## TiZr5N6 (P4/mmm)
PET-OMat-S (machine-learned potential) results
V/N: 12 Å³/atom

## Zr2ZnN (Cmcm)
vdW-DF3-opt1 results
V/N: 15 Å³/atom

## K2CoF2Br2 (C2/m), biaxially strained by +2% in the (001) plane, cell otherwise fixed
DFT-HSE06 results
magnetization M: 0.4 μB per atom

## AuAgIn (P4/nmm)
DFT-r2SCAN results
mean density of states in a window of roughly ±0.2 eV centred on EF: 0.317 states/eV per atom
free-carrier plasma energy averaged over all directions: 8.176 eV
in-plane Drude plasma frequency: 8.813 eV
c-axis Drude plasma frequency: 6.723 eV
bulk resistivity × MFP, directional mean: 9.392 10⁻¹⁶ Ω m²
ab-plane ρ × λ: 8.081 10⁻¹⁶ Ω m²

## InAl4P5 (I-4)
SCAN+rVV10 results
calculated minimum direct band gap: 2.397 eV

## DyWO4 (Cmmm)
DFT-HSE06 results
V/N: 13 Å³/atom

## PdNiGe (P4/nmm), uniaxial strain ε = +1.5% along [110]
r2SCAN+rVV10 results
mean density of states in a window of roughly ±0.2 eV centred on EF: 0.161 states/eV per atom
strain-induced change in total energy: 1.922 meV per atom
tension-positive uniaxial stress: 3.025 GPa

## Ba3Ga4O9 (R-3m)
DFT-r2SCAN results
theoretical density: 6.810 g/cc
avg. NN distance rNN: 2.124 Å
unit cell dimension a: 5.578 Å
unit cell dimension c: 22.67 Å
Ga-site bond length averaged over the 6 nearest neighbours: 2.035 Å

## wurtzite BP (P63mc), +0.75% biaxial strain in the (11-20) plane
DFT-HSE06 results
unit cell dimension a: 3.200 Å
unit cell dimension c: 5.317 Å
theoretical density: 2.957 g/cc
avg. NN distance rNN: 1.959 Å
distance from phosphorus to the closest atom in its first coordination shell: 1.959 Å
largest P–ligand distance in the first coordination shell: 1.989 Å
experimental value: unstrained BP (F-43m): density = 2.89 g/cm³

## CaMgRh2O2 (Fmmm)
DFT-HSE06 results
mean density of states in a window of roughly ±0.4 eV centred on EF: 0.288 states/eV per atom

## NaCd2AlS4 (I-42m)
DFT-HSE06 results
ΔEf: -1.1 eV per atom

## NiSe (P42/mmc)
r2SCAN+rVV10 results
V/N: 18 Å³/atom
experimental value: NiSe (P63/mmc): volume = 15.55 Å³/atom (diffraction)